| crystal | symmetry | case | theory | remark | result | experiment |
|---|---|---|---|---|---|---|
| rh-indium oxide | - | - | DFT-PBEsol | - | volume 13 Å³/atom | volume 12.61 Å³/atom (diffraction) |
| Li2RuAl | F-43m | - | DFT-PBEsol | without LO-TO splitting | maximum zone-center phonon frequency (no LO-TO splitting) 457 cm⁻¹ | - |
| half-Heusler MgCuSn | - | - | PET-OMAD-S (machine-learned potential) | - | min. optical phonon freq. at Γ (imag. as negative) 160.8 cm⁻¹ | - |
| ZrSiS | P4/nmm | -1% biaxial strain in the (001) plane | DFT (LDA) | - | min. optical phonon freq. at Γ (imag. as negative) 138.5 cm⁻¹ | - |